With DFT-PBEsol, we obtain for WTiN (space group R3m) a volume of 11.9 Å³/atom.
Calculations on rock-salt hafnium carbide (space group Fm-3m) (under +1.5% shear between [001] and [110]) with DFT-PBE yield a density of states within about 0.2 eV of the Fermi level of 0.138 states/eV per atom, an energy relative to the unstrained cell of 1.567 meV/atom and a shear stress of 2.662 GPa.
With DFT-PBEsol, we obtain for MgCdSe2 (space group P3m1) (remark: without LO-TO splitting) a highest zone-center phonon frequency of 270 cm-1.
With DFT-PBEsol, we obtain for TaMoN2 (space group Pmm2) (remark: without LO-TO splitting) a highest zone-center phonon frequency of 621 cm-1.
Calculations on SiSn (space group P-6m2) with DFT-PBEsol yield a shear modulus (Hill average) of 37.27 GPa, a Young's modulus (Hill average) of 93.05 GPa, an elastic constant C11 of 119.5 GPa, an elastic constant C12 of 37.88 GPa, an elastic constant C13 of 25.35 GPa and an elastic constant C33 of 138.9 GPa.
Measurements on BP (zincblende, F-43m) find an electron mass of 0.67 m_e (300 K). With DFT-PBE, we obtain for wurtzite BP (space group P63mc) a mean electron effective mass of 0.35 m_e.
In experiments on unstrained ZnTe (zincblende, F-43m), the band gap is 2.3 eV. With RPBE, we obtain for sphalerite zinc telluride (-0.5% isotropic strain within the (111) plane) a computed band gap of 1.04 eV.
In the lab, Na2Se (Fm-3m) shows a volume of 26.31 Å³/atom (diffraction). Calculations on antifluorite sodium selenide with PET-OMAD-S (machine-learned potential) yield a volume of 26.0 Å³/atom.
With PET-OMat-S (machine-learned potential), we obtain for HgAl2C2 (space group P-3m1) a formation energy of 0.49 eV/atom.
Calculations on half-Heusler hafnium nickel tin (space group F-43m) (+1.2% isotropic strain within the (001) plane) with DFT-PBEsol yield a computed smallest direct gap of 1.023 eV.
Experiment gives SrSe (Fm-3m) at ambient pressure a band gap of 3.81 eV (single crystal, optical spectra). With GW (G0W0 from PBE), we obtain for rock-salt SrSe (space group Fm-3m) (at 4 GPa) a computed band gap of 3.24 eV.
Measurements on unstrained Cs2SnCl6 (Fm-3m) find an optical gap of 4.39 eV (powder, UV-vis absorption edge). With HSE06@PBE, we obtain for vacancy-ordered double perovskite cesium tin(IV) chloride (space group Fm-3m) (-0.5% isotropic strain within the (001) plane) a computed smallest direct gap of 4.001 eV.
Experiment gives CuGaTe2 (I-42d) a Young's modulus of 60.4 GPa (chalcopyrite, ultrasound). With DFT-PBEsol, we obtain for chalcopyrite copper gallium telluride a shear modulus (Hill average) of 26.57 GPa, a Young's modulus (Hill average) of 68.87 GPa, an elastic constant C11 of 79.42 GPa, an elastic constant C12 of 45.30 GPa, an elastic constant C13 of 44.57 GPa and an elastic constant C33 of 78.86 GPa.
Experiment gives Mg2Si (Fm-3m) a shear modulus of 47.6 GPa (single crystal, isotropic average of measured single-crystal elastic constants), a Young's modulus of 117 GPa, a C11 of 121 GPa, a C12 of 22 GPa (single crystal, 298 K, adiabatic), a C44 of 46.4 GPa (single crystal, 298 K, adiabatic) and a Poisson's ratio of 0.18. With DFT-PBEsol, we obtain for Mg2Si (space group Fm-3m) a shear modulus (Hill average) of 46.78 GPa, a Young's modulus (Hill average) of 109.9 GPa, an elastic constant C11 of 119.3 GPa, an elastic constant C12 of 24.67 GPa, an elastic constant C44 of 46.41 GPa and a Poisson's ratio (Hill average) of 0.174.
When Sn (I41/amd) at ambient pressure is measured, the band gap is 0 eV (a metal, no gap). With LDA+SOC, we obtain for beta-tin (under 2 GPa) a computed band gap of 0.00 eV.
Calculations on LaCu2 (space group P6/mmm) (under 5 GPa) with DFT-PBEsol yield a change in volume of -5.904 %.
Calculations on CdPbS2 (space group P-4m2) (using the CdHgS2 cell parameters) with DFT-PBEsol yield a hole mass (harmonic mean over directions) of 0.625 m_e.
Calculations on Hf2TiSi3 (space group P-3m1) with DFT-PBEsol yield a volume of 17.6 Å³/atom.
With PBE+D4, we obtain for B2AsSb (space group P-4m2) (+2.4% isotropic strain within the (001) plane) a computed band gap of 0.51 eV.
Calculations on delta-AuSn (space group P63/mmc) with DFT-PBE yield a density of states within about 0.2 eV of the Fermi level of 0.336 states/eV per atom and a mean Fermi velocity of 11.26 10⁵ m/s.
Calculations on half-Heusler ScPdSb (under 6 GPa) with DFT-PBEsol yield a lowest optical phonon at the zone centre (negative if imaginary) of 190.0 cm⁻¹, a mean lattice thermal conductivity at 300 K of 20.04 W/(m K) and a mean lattice thermal conductivity at 300 K with a single isotope of each element of 20.56 W/(m K).
With DFT-PBEsol, we obtain for cuprite (copper(I) oxide) (uniaxial strain ε = +1% along [001]) an energy relative to the unstrained cell of 0.107 meV/atom and a uniaxial stress, positive in tension of 0.231 GPa.
Experimentally, unstrained SrF2 (Fm-3m) has a volume of 16.26 Å³/atom (diffraction). With DFT-PBEsol, we obtain for cubic strontium fluoride (-2.4% isotropic strain within the (001) plane) a volume of 15.5 Å³/atom.
Calculations on NbVRuC (space group P-6m2) with PET-MAD-S 1.6 (machine-learned potential) yield a bulk modulus of 233 GPa.